{"compound": "C14H6Br2O2", "space_group": "P-1, triclinic", "system": "pressure: 6 GPa", "method": "PET-OMat-S+D3(BJ) (machine-learned potential)", "cell volume per atom [A^3/atom]": 9.3, "measured": "C14H6Br2O2 (P-1) at ambient pressure: volume 11.91 Å³/atom (100 K, diffraction)"}
{"compound": "Ga3 In1 Zn4 Zr8", "space_group": "Immm, orthorhombic", "system": "under biaxial strain of -1.5% in the (010) plane", "method": "r2SCAN meta-GGA", "cell volume per atom [A^3/atom]": 18.7}
{"compound": "PuO", "space_group": "R-3m", "method": "DFT (PBEsol)", "cell volume per atom [A^3/atom]": 14.1}
{"compound": "Sn", "space_group": "Cmcm, orthorhombic", "system": "under biaxial strain of +3% in the (001) plane", "method": "r2SCAN meta-GGA", "cell volume per atom [A^3/atom]": 39.7, "measured": "unstrained Sn (I41/amd): volume 27.06 Å³/atom (298 K, diffraction)"}
{"compound": "O4 Si1 Sn1", "space_group": "P312, trigonal", "system": "P312-type order, 12% pairs of dissimilar atoms", "method": "HSE06 hybrid DFT", "cell volume per atom [A^3/atom]": 19.4}
{"compound": "Au1 Co1 In2", "space_group": "P3m1, trigonal", "method": "DFT (PBEsol)", "cell volume per atom [A^3/atom]": 18.6}
{"compound": "Al3 Ga5 P8", "space_group": "Amm2, orthorhombic", "system": "-2% uniaxial strain parallel to [001]", "method": "HSE06 hybrid DFT", "cell volume per atom [A^3/atom]": 20.2}
{"compound": "CuAgHgSnTe4", "space_group": "I-4", "system": "+1.5% biaxial strain in the (001) plane", "method": "r2SCAN meta-GGA", "cell volume per atom [A^3/atom]": 32.6}
{"compound": "In1 Sb1 Te2", "space_group": "P4/mmm, tetragonal", "method": "HSE06 hybrid DFT", "cell volume per atom [A^3/atom]": 30.4}
{"compound": "NaLiTiTeO6", "space_group": "R3", "method": "DFT (PBEsol)", "cell volume per atom [A^3/atom]": 11.9}
{"compound": "Br1 Sb1 Se1", "space_group": "P6_3mc, hexagonal", "method": "DFT-LDA", "cell volume per atom [A^3/atom]": 27.8}
{"compound": "Cu1 O3 Y1", "space_group": "R-3c, rhombohedral", "method": "HSE06 hybrid DFT", "cell volume per atom [A^3/atom]": 10.6}